Simulation summary

zinc-blende GaSb (F-43m), on the lattice of GaBi / PET-OMat-S (machine-learned potential) / Voigt–Reuss–Hill shear modulus 23.48 GPa / VRH-averaged elastic modulus E 53.11 GPa / stiffness matrix element C11 47.48 GPa / stiffness matrix element C12 12.22 GPa / stiffness matrix element C44 28.45 GPa / Poisson's ratio (Hill) 0.131 [experiment: unstrained GaSb (F-43m): shear modulus = 34.2 GPa (isotropic average of measured elastic constants), C12 = 40.23 GPa (single crystal, 300 K); unstrained GaSb (ZnS type, F-43m): C11 = 88.5 GPa (single crystal, adiabatic); unstrained GaSb (cubic, F-43m): C44 = 43.3 GPa (298 K); unstrained GaSb (zincblende, F-43m): Young's modulus = 88 GPa (isotropic polycrystal average), Poisson's ratio = 0.31]